- Ti2HfCN2 (110) surface (space group I4/mmm), film thickness 8.8 Å: DFT (PBEsol) work function 3.09 eV
- CsCl-type ScAg (110) surface, film thickness 12.2 Å: DFT (PBEsol) work function 3.69 eV
- PtPb4 (100) surface (space group P4/nbm), film thickness 13.4 Å: DFT (PBEsol) work function 3.87 eV
- Ti2GaAs3 (space group P-6m2), (11-20) surface, 5.4 Å film: r2SCAN meta-GGA work function 4.72 eV
- CoCu3 (001) surface (space group C2/c), film thickness 3.5 Å: DFT (PBE) work function 4.52 eV
- TiIrO4 (space group I-4m2), (100) surface, 7.7 Å film: vdW-DF2 work function 6.27 eV
- ordered Zr0.5Ti0.5Si2 (110) surface (space group F222), film thickness 8.5 Å: DFT (PBE) work function 3.67 eV
- CoNiB2 (space group Pmn21), (100) surface, 8.9 Å film: DFT-LDA work function 5.50 eV
- C (space group R-3m), sheet, 2 layers: optB86b-vdW (remark: doubtful) work function 4.40 eV [measured: C (P63/mmc): work function 4.8 eV (film, 7 layers, Kelvin probe force microscopy in ultra-high vacuum)]
- LaIrP (110) surface (space group I41md), film thickness 7.3 Å: r2SCAN meta-GGA work function 3.39 eV
- Bi2InSbTe6, Bi-site Pb (site 1 of 2) in a sheet, 1 out of 4: r2SCAN meta-GGA (remark: doubtful) work function 5.23 eV
- MgHg2 (101) surface (space group I4/mmm), film thickness 10.5 Å: DFT (PBE) work function 4.16 eV
- Al2Ni (space group P-3m1), (11-20) surface, 8.3 Å film: DFT (PBE) work function 4.21 eV
- TiNbMo2 (010) surface (space group Imm2), film thickness 4.4 Å: r2SCAN+rVV10 work function 4.47 eV
- TaWMo (space group I4mm), (100) surface, 4.8 Å film: DFT (PBEsol) work function 3.89 eV
- GaTe, Sb substituting for Te in a sheet, 1 in 18: PBE+D3 work function 5.00 eV
- SiC (space group P63/mmc), (10-10) surface, 7.4 Å film: DFT (PBE) work function 6.00 eV [measured: SiC (4H, P63mc): work function 4.5 eV]
- TaV (space group P21/m), (100) surface, 11.0 Å film: DFT (PBE) work function 3.74 eV
- rutile WO2 (space group P42/mnm), (110) surface, 14.0 Å film: DFT (PBEsol) work function 5.20 eV [measured: WO2 (P21/c): work function 4.95 eV]
- PtSeTe (11-20) surface (space group P3m1), film thickness 9.8 Å: DFT (PBE) work function 4.96 eV
- TiSi, (100) slab, thickness of about 10 Å, with substitution of the outermost Si by C: DFT (PBEsol) work function 3.05 eV
- TaMoN (100) surface (space group P4/nmm), film thickness 7.7 Å: r2SCAN meta-GGA work function 3.94 eV
- Ta2NbC3 (001) surface (space group I4/mmm), film thickness 6.7 Å: DFT (PBEsol) work function 3.67 eV
- ordered Ta0.5Nb0.5P (010) surface (space group Imm2), film thickness 5.0 Å: DFT (PBEsol) work function 4.66 eV
- CaMgSi (space group Pnma), (010) surface, 4.4 Å film: revPBE+D3(BJ) work function 2.70 eV
- PtCuSn2 (11-20) surface (space group P-3m1), film thickness 8.2 Å: DFT (PBE) work function 4.34 eV
- ordered W0.5Mo0.5Sb (11-20) surface (space group P-6m2), film thickness 5.4 Å: AM05 work function 4.16 eV
- Si2CGe (11-20) surface (space group P3m1), film thickness 5.2 Å: DFT (PBEsol) work function 5.00 eV
- NbSSe, Nb-site Bi in a sheet, x_Bi = 14.3%: DFT (PBE) (remark: doubtful) work function 5.97 eV
- NiTi martensite (010) surface, film thickness 9.9 Å: DFT (PBEsol) work function 4.35 eV
- NbWTe3S, sheet: DFT-LDA work function 5.25 eV
- Al2Cu (110) surface (space group Immm), film thickness 11.3 Å: DFT (PBEsol) work function 4.08 eV